DFT-PBEsol gives intermetallic IrAgAuZn6 in Cm, no. 8 a cell volume per atom of 14.3 Å³ per atom.
PET-OMat-S (machine-learned potential) predicts that chromium mononitride in P6_3/mmc, no. 194 has a cell volume per atom of 8.1 Å³ per atom. When CrN (Fm-3m) is measured, the volume is 8.92 Å³/atom (diffraction).
DFT (r2SCAN) gives BaCa2Ni3Sn3Ge6 in Fmm2, no. 42 a cell volume per atom of 20.7 Å³ per atom.
DFT-PBEsol predicts that ordered NiGe0.5Si0.5 in P2_1/m, no. 11 has a cell volume per atom of 12.5 Å³ per atom.
hybrid DFT (HSE06) predicts that Pt10PbGeP2 in I4/mmm, no. 139 has a cell volume per atom of 15.7 Å³ per atom.
DFT-PBEsol predicts that ScFe5 in P6/mmm has a cell volume per atom of 12.6 Å³ per atom.
SOGGA gives the rubidium potassium gallium hydride RbK3Ga4H4 in Pm, no. 6 a cell volume per atom of 21.6 Å³ per atom.
PET-MAD-S 1.6 (machine-learned potential) predicts that CsI2F in P4/mmm, no. 123 has a cell volume per atom of 38.7 Å³ per atom.
SevenNet-l3i5 (machine-learned potential) predicts that intermetallic ScTiPt in P-62m, no. 189 has a cell volume per atom of 18.9 Å³ per atom.
EAM (force field) predicts that intermetallic Pt5Cu7 in Cmmm, no. 65 has a cell volume per atom of 12.6 Å³ per atom.
DFT-PBEsol predicts that intermetallic YScRhPt in P4mm, no. 99 has a cell volume per atom of 18.3 Å³ per atom.
PET-OMat-S (machine-learned potential) gives Mn2Co4SnPb in P4/mmm a cell volume per atom of 13.8 Å³ per atom.
SevenNet-l3i5 (machine-learned potential) predicts that VCoNi2 in P4/mmm has a cell volume per atom of 11.1 Å³ per atom.
DFT (r2SCAN) predicts that Ba2MgH6 in Fm-3m has a cell volume per atom of 14.7 Å³ per atom.
MACE-MPA-0 (machine-learned potential) predicts that Mo3GeSi5 in Imm2, no. 44 has a cell volume per atom of 13.8 Å³ per atom.
PET-OMAD-S (machine-learned potential) gives Mg2La4Ir5RhGa8 in I-42m, no. 121 a cell volume per atom of 19.2 Å³ per atom.